We ran r2SCAN+U on the cesium rubidium chromium oxide Cs₂RbCrO₄ (P2₁) and found that its mass that the first step gives off as O2 is 1.4 %.

We ran r2SCAN+U on the manganese tin oxide MnSnO₂ (Cc) and found that its volume is 16 Å³/atom.

We ran r2SCAN on the titanium niobium beryllium silicide TiNb₄Be₂Si (I4/mcm) and found that its density is 6.47 g/cm³, its energy above competing phases is 29 meV/atom, its cohesive energy is 5.67 eV/atom and its states at Fermi level is 1.01 per eV per atom.

When the sodium cadmium chloride Na₂CdCl₄ (Pbam) is calculated with r2SCAN, the formation energy is -1.8 eV/atom.

We ran r2SCAN+U on the potassium cobalt vanadium oxide KCoVO₄ (I4̄) and found that its net magnetic moment is 0.0 μB/atom.

When TiPtAl (P63/mmc) (no spin) is calculated with r2SCAN, the volume is 15 Å³/atom.

We ran r2SCAN on NaInSeS (R3m) and found that its volume is 23 Å³/atom.

When Zr₂Mn₃Ni intermetallic (R3̄m) is calculated with r2SCAN, the density is 7.03 g/cm³, the energy above competing phases is 0 meV/atom, the cohesive energy is 4.53 eV/atom and the states at Fermi level is 0.55 per eV per atom.

When NaH₂PO₄·H₂O (Pna2₁) is calculated with r2SCAN, the formation energy is -1.7 eV/atom. In the lab, NaH2PO4·H2O (Pna21) shows a formation enthalpy of -438.1 kcal/mol for NaH2PO4(H2O), or -1.727 eV/atom (298 K).

When MnTiO₃-II is calculated with r2SCAN+U, the volume is 11 Å³/atom. In experiments on MnTiO3 (R-3), the volume is 10.89 Å³/atom (diffraction).

When SrTiN2 (P4/nmm) is calculated with r2SCAN, the density is 4.68 g/cm³, the energy above competing phases is -134 meV/atom and the cohesive energy is 5.62 eV/atom.

We ran r2SCAN+U+rVV10 on the thallium copper iron chloride Tl₂CuFeCl₆ (P2₁/c) and found that its formation energy is -1.1 eV/atom.

We ran r2SCAN on Mg₁₃Ni₂Sn₂ intermetallic (Immm) and found that its density is 3.13 g/cm³, its cohesive energy is 2.31 eV/atom and its states at Fermi level is 0.379 per eV per atom.

When RbSnBi intermetallic (P6₃mc) is calculated with PBE, the density is 5.38 g/cm³, the energy above competing phases is -28 meV/atom and the cohesive energy is 2.43 eV/atom.

We ran PBE on Li₇Pt₂Ga intermetallic (Imma) and found that its density is 5.57 g/cm³, its energy above competing phases is 27 meV/atom, its cohesive energy is 2.92 eV/atom and its states at Fermi level is 0.31 per eV per atom.

We ran r2SCAN on the actinium platinum germanide AcPt₂Ge₂ (I4/mmm) and found that its net magnetic moment is 0.0 μB/atom.

When PtCuAl₃ intermetallic (P3m1) is calculated with r2SCAN+rVV10, the net magnetic moment is 0.0 μB/atom.

When the copper sulfide CuS₂ (Pnma) is calculated with r2SCAN, the density is 3.74 g/cm³, the energy above competing phases is 84 meV/atom, the cohesive energy is 3.37 eV/atom and the states at Fermi level is 0.43 per eV per atom. As measured, CuS2 (pyrite type, Pa-3) has a density of 4.24 g/cm³.

We ran r2SCAN on the cesium thallium tin telluride CsTlSn₂Te₆ (P1) and found that its volume is 42 Å³/atom.

When the potassium uranium rhenium oxide K₂UReO₆ (Fm3̄m) is calculated with r2SCAN, the net magnetic moment is 0.3 μB/atom.

When Co₂VSn intermetallic (Fm3̄m) is calculated with PBEsol, the density is 9.13 g/cm³ and the states at Fermi level is 1.19 per eV per atom.

We ran r2SCAN fit to orders on the sodium iron oxide NaFeO₂ (Pna2₁) (transition: Néel) and found that its Curie-Weiss temperature by the fit to orders is -1778 K, its magnon bandwidth by the fit to orders is 171 meV and its magnon speed by the fit to orders is 52.3 km/s.

When BiI3 (P-3m1) is calculated with PBE, the computed band gap is 0.1 eV. As measured, BiI3 (R-3) has a band gap of 1.7 eV (direct).

We ran r2SCAN on BaS3 (P-421m) and found that its volume is 25 Å³/atom. In experiments on BaS3 (P21212), the volume is 24.16 Å³/atom (diffraction).

We ran r2SCAN with spin-orbit coupling on the sodium gold arsenide Na₂AuAs (P3₁21) and found that its spin splitting at the conduction edge in r2SCAN is 3 meV, its Rashba coefficient of the conduction edge in r2SCAN is 0.19 eV Å, its share of the conduction edge's spins on one axis in r2SCAN is 52 %, its overall share of the conduction edge's spins on one axis in r2SCAN is 43 % and its valley splitting of the valence edge in r2SCAN is 0.000 meV.

We ran PBE on PtPb2 (I4/mcm) and found that its formation energy is -0.1 eV/atom.

When TlWCl6 (P42/mmc) is calculated with r2SCAN+U+rVV10, the computed band gap is 0.8 eV.

When Br2 S2 V1 (C2/m) is calculated with r2SCAN+rVV10, the volume is 23 Å³/atom.

We ran HSEsol on the potassium copper sulfide K₃CuS₂ (P4₂/mcm) and found that its computed band gap is 2.9 eV.

We ran r2SCAN on the manganese boride Mn₂B (P6̄2m) and found that its volume is 10 Å³/atom. In the lab, Mn2B (I4/mcm) shows a volume of 9.29 Å³/atom (diffraction).

We ran optB86b-vdW on cotunnite-type SnCl₂ (Pnma) and found that its formation energy is -1.2 eV/atom. Experimentally, it has a formation enthalpy of -325 kJ/mol (298 K).

We ran r2SCAN+U on the lithium holmium cobalt oxide LiHo₄CoO₈ (C2/m) and found that its density is 9.09 g/cm³ and its energy above competing phases is 103 meV/atom.